DFT results

- Y4CoRhPd (space group P2/m): GAM formation energy per atom -0.21 eV/atom
- YPd2Sn2 (space group I4/mmm): DFT-r2SCAN volume 22.0 A^3/atom
- ordered Hf0.75Zr0.25O2 (space group P-4m2), (110) in-plane biaxial strain of -3%: DFT-r2SCAN calculated minimum direct energy gap 4.729 eV
- La2SeH4 (space group R-3m): vdW-DF-C09 volume 15.0 A^3/atom
- CrMn8 (space group I4/mmm): PET-OMat-S (machine-learned potential) (remark: without LO-TO splitting) highest Γ-point phonon frequency 276 cm-1
- NbTi2SSe5 (space group P3m1), +1% biaxial strain in the (0001) plane: MS-PBEl DOS within ~0.2 eV of E_F 0.399 states/eV per atom
- HfMoCo2Si4 (space group Pmmm): DFT-PBEsol elastic Debye temperature θ_D 353.1 K
- Yb2Eu2Bi2O (space group I4/mmm), (001) in-plane biaxial strain of +4.5%: rMS-RPBEl (remark: doubtful: the average over energy may be far from the value at the Fermi level itself, and can even change the other way) DOS within ~0.2 eV of E_F 1.020 states/eV per atom
- HfPdSi (space group Pnma), (001) in-plane biaxial strain of +3%: DFT-PBEsol volume 16.4 A^3/atom [lab value: unstrained HfPdSi (Pnma): volume 16.05 Å³/atom (diffraction)]
- Li7Ag2 (space group P-31m): DFT-r2SCAN bulk modulus 25 GPa
- Ag3AsO4 (space group P-43n), at 4 gigapascals: PET-MAD-S 1.6 (machine-learned potential) volume 13.9 A^3/atom [lab value: Ag3AsO4 (P-43n) at ambient pressure: volume 14.31 Å³/atom (diffraction)]
- In7Pb5 (space group Pmm2), +2.25% biaxial strain in the (001) plane, other dimensions held: DFT-r2SCAN (remark: doubtful) strain energy 7.902 meV/atom
- Nb2CSe2 (space group R-3m), started as R-3m: rVV10 (remark: without LO-TO splitting) highest Γ-point phonon frequency 537 cm-1
- Pt4Ag3Sn (space group I4/mmm): DFT-r2SCAN DOS within ~0.2 eV of E_F 0.325 states/eV per atom
- V4MoSi3 (space group Cmmm), at 2 GPa: DFT-r2SCAN (remark: doubtful) c-axis lattice parameter 3.466 Å
- SrPtGe (space group P213): r²SCAN+rVV10 R(589 nm) 49.37 %, real refractive index (589 nm) 2.852, k (589 nm) 2.774, real refractive index (193 nm) 1.493, k (193 nm) 1.466
- C4H5BrClN3 (space group P-1), at 1 gigapascals: PBEsol+D3(BJ) (remark: doubtful) directionally averaged hole effective mass (harmonic mean) 1.486 m0
- YbCuGe (space group P63/mmc): r²SCAN-L (remark: doubtful: it includes the strain energy of another functional's geometry) formation energy per atom -0.59 eV/atom
- Ga6AlAs6Sb (space group R3m), +3% biaxial strain in the (11-20) plane, other dimensions held: DFT-PBEsol strain energy 18.93 meV/atom, average in-plane stress (tensile positive) 4.186 GPa
- ordered Zr0.5Ti0.5PtSi (space group R3m): DFT-r2SCAN bulk modulus 172 GPa
- SrLa2Te2F4 (space group I4/mmm), -1% strain applied along the [001] axis: DFT-HSE06 volume 21.0 A^3/atom
- Al2O3 (space group Pnma): r²SCANh calculated minimum direct energy gap 5.391 eV [lab value: Al2O3 (sapphire, R-3c): band gap 9.0 eV (300 K)]
- C12H11Cl3CoN6 (space group P-1), at 3 gigapascals: HSE06+D3(BJ) net spin moment 0.09 μ_B/atom
- ordered CuIn0.5Ga0.5Te2 (space group Pmm2): DFT-r2SCAN volume 28.8 A^3/atom
- ordered Ge0.5Sn0.5Pb2C2 (space group I-4): DFT (LDA) (remark: doubtful: it includes the strain energy of another functional's geometry) formation energy per atom 1.18 eV/atom
- C8H6I2N2 (space group Pca21): r²SCAN+D3(BJ) calculated density 2.691 g/cc, average distance from each atom to its closest neighbor 1.283 Å, length of lattice vector a 13.99 Å, length of lattice vector b 6.204 Å, c-axis lattice parameter 10.92 Å, average distance from the I site to its first coordination shell 2.098 Å
- BaW2O6 (space group P-31m): DFT-PBEsol VRH shear modulus G 21.89 GPa, Hill-averaged Young's modulus 60.89 GPa, elastic tensor component C11 188.1 GPa, elastic tensor component C12 155.9 GPa, elastic tensor component C13 53.37 GPa, elastic tensor component C33 82.10 GPa
- orthorhombic tridymite (SiO2) (space group C2221), +2% strain applied along the [100] axis: DFT-HSE06 calculated VBM–CBM gap 7.33 eV [lab value: unstrained SiO2 (amorphous, fused silica): band gap 9.0 eV (298 K)]
- PbZnTe2 (space group P4/mmm): MACE-MPA-0 (machine-learned potential) VRH shear modulus G 17.25 GPa, Hill-averaged Young's modulus 45.23 GPa, elastic tensor component C11 62.93 GPa, elastic tensor component C12 35.82 GPa, elastic tensor component C13 23.04 GPa, elastic tensor component C33 68.85 GPa
- ordered Rb0.5Li0.5AgTe (space group P-3m1): DFT-HSE06 calculated density 5.503 g/cc, average distance from each atom to its closest neighbor 2.999 Å, length of lattice vector a 4.734 Å, c-axis lattice parameter 8.757 Å, average distance from the Li site to its 12 nearest neighbors 3.142 Å
- GeSb4S7 (space group P-3m1), (0001) in-plane biaxial strain of +0.75%: r²SCAN+rVV10 length of lattice vector a 3.904 Å, c-axis lattice parameter 21.51 Å, calculated density 4.586 g/cc, average distance from each atom to its closest neighbor 2.695 Å, shortest S–X distance (X in the first shell) 2.661 Å, longest S bond length in the first coordination shell 2.894 Å
- CaNiO2 (space group P4/mmm), at 4 gigapascals: SevenNet-l3i5 (machine-learned potential) volume 11.3 A^3/atom